1. Ag2MnN2 (space group P-3m1): r2SCAN meta-GGA volume per atom 11.9 Å^3/atom
2. Hg4TeSeS2 (space group Cm): Stillinger-Weber (force field) volume per atom 27.8 Å^3/atom
3. PbSi5N8 (space group R-3m), biaxial ε∥ = +1.5%, (0001) plane: GFN1-xTB (tight binding) volume per atom 10.0 Å^3/atom
4. YScGaN3 (space group P3m1): DFT (PBEsol) volume per atom 11.6 Å^3/atom
5. Mg3Y2As4 (space group P-43m), +0.75% biaxial strain in the (001) plane: DFT-LDA volume per atom 28.1 Å^3/atom
6. InF3 (space group R-3c), at 8 GPa: DFT-LDA volume per atom 11.9 Å^3/atom; vs observed: InF3 (R-3c) at ambient pressure: volume 15.19 Å³/atom (diffraction)
7. Pb3Si5 (space group C222): SevenNet-l3i5 (machine-learned potential) volume per atom 22.5 Å^3/atom
8. Li2PbTiO4 (space group I-4m2), under an applied pressure of 4 GPa: LDA+U volume per atom 11.9 Å^3/atom
9. MnCoNi6 (space group P4/mmm), biaxial ε∥ = +1.6%, (001) plane: DFT (PBEsol) volume per atom 10.8 Å^3/atom
10. ZrMoN2 (space group P3m1): DFT (PBEsol) volume per atom 10.9 Å^3/atom
11. Zr2VCN2 (space group P-3m1): revTPSS (remark: doubtful) volume per atom 11.2 Å^3/atom
12. W2Mo2SeS7 (space group Cm), +1% biaxial strain in the (100) plane: PBE+D3(BJ) volume per atom 17.9 Å^3/atom
13. TiMoSi4 (space group Amm2): PET-MAD-S 1.6 (machine-learned potential) volume per atom 13.8 Å^3/atom
14. AsI3 (space group P63): DFT-LDA volume per atom 34.8 Å^3/atom; vs observed: AsI3 (R-3): volume 40.19 Å³/atom (diffraction)
15. CdGePBi (space group R3m): rev-vdW-DF2 volume per atom 26.7 Å^3/atom
16. ZrSe2 (space group P63/mmc): DFT-LDA volume per atom 24.1 Å^3/atom
17. WMoS2Te2 (space group P-6m2), biaxial ε∥ = +0.8%, (0001) plane: r2SCAN+rVV10 volume per atom 21.8 Å^3/atom
18. BaPbZr2O6 (space group Amm2): MACE-MPA-0 (machine-learned potential) volume per atom 15.3 Å^3/atom
19. ZrSnO4 (space group C2), biaxial ε∥ = +1%, (001) plane: DFT (PBEsol) volume per atom 25.6 Å^3/atom
20. Ti2V2Mn2FeCo (space group P4mm), [001] axis strained uniaxially by +1%: SevenNet-0 (machine-learned potential) volume per atom 12.4 Å^3/atom
21. CdZnSe2 (space group R-3m): PET-MAD-S 1.6 (machine-learned potential) volume per atom 20.8 Å^3/atom
22. Sn5Ge3Si2 (space group Cm): GFN1-xTB (tight binding) volume per atom 27.9 Å^3/atom
23. tin monoxide (SnO) (space group Cmce): rev-vdW-DF2 volume per atom 18.0 Å^3/atom; vs observed: SnO (P4/nmm): volume 17.48 Å³/atom (diffraction)
24. 2H-SiGe: revPBE volume per atom 22.4 Å^3/atom
25. Cu6PbO5 (space group I4mm): WC volume per atom 11.9 Å^3/atom
26. W4Se5Te3 (space group Cm): PET-MAD-S 1.6+D3(BJ) (machine-learned potential) volume per atom 22.6 Å^3/atom
27. MnFe2Pd4Ni5 (space group Pmm2): PET-OMat-S (machine-learned potential) volume per atom 12.8 Å^3/atom
28. In3Al2GaN3As3 (space group Cm): PET-MAD-S 1.6 (machine-learned potential) volume per atom 18.9 Å^3/atom
29. W2MoTaS8 (space group P-6m2): GFN1-xTB (tight binding) volume per atom 17.1 Å^3/atom
30. FeCo3PtNi3 (space group P4mm): EAM (force field) volume per atom 11.3 Å^3/atom
31. ZrSi3O8 (space group P3), [0001] axis strained uniaxially by +1.6%: DFT (PBE) volume per atom 19.3 Å^3/atom
32. Sr2ZrHfO6 (space group P4mm): MACE-MPA-0 (machine-learned potential) volume per atom 14.6 Å^3/atom